- wurtzite InN in P63mc: CHGNet 0.3.0 (machine-learned potential) average volume per atom 16 Å^3/atom [observed: volume = 15.39 Å³/atom (diffraction)]